Computed values

BLYP gives alpha-Cr₂O₃ an isotropic shear modulus of 101 GPa, a polycrystalline Young's modulus E of 259 GPa, a Poisson coefficient ν in the isotropic approximation of 0.280, a second-order elastic constant C11 of 307 GPa, a second-order elastic constant C12 of 119 GPa and a second-order elastic constant C13 of 152 GPa. Experiment gives it a shear modulus of 129 GPa, a Young's modulus of 276 GPa (probably elevated), a Poisson's ratio of 0.266 (isotropic average of measured elastic constants), a C11 of 374 GPa (eskolaite, 298 K), a C12 of 148 GPa (eskolaite, 298 K) and a C13 of 175 GPa (single crystal).